When Cd4Sb2Se [I4/mmm] is calculated with PBEsol+D3(BJ), the D(E) averaged from about 0.2 eV below to about 0.2 eV above E_F is 0.462 states/eV per atom.

We ran r2SCAN on TaTiW2 [Fm-3m] and found that its formation energy per atom is 0.01 eV per atom.

When lanthanum titanium aluminum oxide (La3TiAl2O9) [P-3m1] (+3% biaxial strain in the (11-20) plane) is calculated with r2SCAN, the mean atomic volume is 11.7 A^3/atom.

We ran r2SCAN on Ti2Mo2CN [Imm2] (-1.5% biaxial strain in the (100) plane) and found that its calculated bandgap energy is 0.00 eV.

When SrAg2SiTe4 [I222] is calculated with WC, the mean atomic volume is 29.6 A^3/atom.

When Cs2HAuBr6 [I4/mmm] (on the lattice of Cs2HAuI6) is calculated with HSE06, the calculated direct band gap is 2.264 eV.

We ran PBEsol+SOC on the Cd-La-Lu-Pd compound Cd4La3LuPd8 [R-3m] and found that its calculated bandgap energy is 0.00 eV.

We ran r2SCAN on Ga4AsBi3 [R3m] and found that its mean atomic volume is 29.6 A^3/atom.

When C6H8As2 [P21/c] (at 2 GPa) is calculated with r2SCAN+D3(BJ), the lattice parameter along the a axis is 5.080 Å, the unit cell dimension b is 5.013 Å, the cell length c is 12.62 Å, the mass density is 2.538 g/cc, the avg. NN distance r_NN is 1.224 Å and the shortest bond length from H to its first coordination sphere is 1.088 Å.

We ran PBEsol on lithium lutetium sulfide (LiLuS2) [R-3m] and found that its calculated direct band gap is 2.962 eV.

We ran r2SCAN on Cd4Zn4Se7Te [P3m1] and found that its mean atomic volume is 26.5 A^3/atom.

When Ca4Se3 [R-3m] (+0.5% biaxial strain in the (11-20) plane) is calculated with PET-OMAD-S (machine-learned potential), the energy relative to the unstrained structure is 0.298 meV/atom and the mean in-plane stress σ_∥ (positive = tensile) is 0.348 GPa.

When Sn3Ge [I-42d] is calculated with PBEsol, the formation energy per atom is 0.03 eV per atom.

When hafnium platinum nickel silicide (Hf3Pt2NiSi3) [P3m1] is calculated with r2SCAN, the mass density is 11.15 g/cc, the avg. NN distance r_NN is 2.542 Å, the lattice parameter along the a axis is 4.218 Å, the cell length c is 10.33 Å and the first-shell ⟨d⟩ at the Hf site is 2.700 Å.

We ran r2SCAN on the Mg-Ta-Co-Ga compound MgTaCo4Ga2 [P4/mmm] and found that its D(E) averaged from about 0.2 eV below to about 0.2 eV above E_F is 0.492 states/eV per atom, its spin polarization P close to the Fermi level is 46.95 % and its max. atomic spin moment m_s is 0.556 μB.

We ran MACE-MPA-0 (machine-learned potential) on the Mo-Cu compound MoCu3 [Pm-3n] and found that its mean atomic volume is 13.3 A^3/atom.

Measurements on unstrained La2NiO4 (K2NiF4 type, I4/mmm) find a band gap of 4.0 eV. We ran r2SCAN on HTT La2NiO4 (-1% biaxial strain in the (001) plane) and found that its calculated bandgap energy is 0.00 eV.

We ran HSEsol on scandium indium telluride (Sc2InTe) [R-3m] and found that its calculated bandgap energy is 0.00 eV.

When the Ag-Cu-Ru compound Ag3CuRu2 [Amm2] (-1.5% biaxial strain in the (001) plane) is calculated with LDA, the D(E) averaged from about 0.2 eV below to about 0.2 eV above E_F is 1.309 states/eV per atom and the max. atomic spin moment m_s is 0.001 μB.

When C7H3F2As [P21/m] (at 4 GPa) is calculated with rVV10 (remark: doubtful: the cell isn't fully relaxed), the mean atomic volume is 10.8 A^3/atom.

When Au2N4TeSe [P-1] (P-1 order with 100% unlike pairs) is calculated with r2SCAN+D3(BJ) (remark: doubtful), the CBM effective mass is 0.84 mₑ.

Experiment gives unstrained CeRhIn (P-62m) a = 7.552, c = 4.055 Å. We ran r2SCAN on CeRhIn [P-62m] (+0.75% biaxial strain in the (0001) plane) and found that its lattice parameter along the a axis is 7.632 Å, its cell length c is 3.903 Å, its mass density is 9.054 g/cc, its avg. NN distance r_NN is 2.870 Å, its shortest bond length from Rh to its first coordination sphere is 2.742 Å and its longest Rh bond length in the first coordination shell is 3.019 Å.

We ran r2SCAN on tantalum tungsten arsenide (Ta3WAs4) [P-1] and found that its formation energy per atom is -0.43 eV per atom.

When RuTaO4 [P2/c] is calculated with PBEsol, the formation energy per atom is -1.96 eV per atom.

When lead tin cadmium telluride (Pb3SnCd2Te6) [P-3m1] is calculated with r2SCAN, the formation energy per atom is -0.43 eV per atom.

We ran HSE06+D3(BJ) on C7H6N4Te [P-1] (remark: doubtful) and found that its directional harmonic mean hole mass ⟨1/m_h*⟩⁻¹ is 2.497 mₑ.

When Sn3S4Te2 [P3m1] is calculated with LDA, the D(E) averaged from about 0.2 eV below to about 0.2 eV above E_F is 0.263 states/eV per atom.

We ran SevenNet-0 (machine-learned potential) on Sc6SnGeS4 [C2/m] (-1% uniaxial strain along [010]) and found that its mean atomic volume is 19.6 A^3/atom.

We ran r2SCAN+rVV10 on the Nb-Mo-Sn compound Nb5MoSn2 [P-4m2] (remark: doubtful: it includes the strain energy of another functional's geometry) and found that its formation energy per atom is -0.23 eV per atom.

When α-AgSbS2 [C2/c] is calculated with r2SCAN, the CBM effective mass is 0.60 mₑ.

We ran r2SCAN on Cd2AsN3 [Cmc21] and found that its calculated bandgap energy is 0.73 eV.

We ran r2SCAN on the Ru-Mo-Ni compound RuMo4Ni [P3m1] (at 7.5 GPa) and found that its D(E) averaged from about 0.2 eV below to about 0.2 eV above E_F is 0.867 states/eV per atom.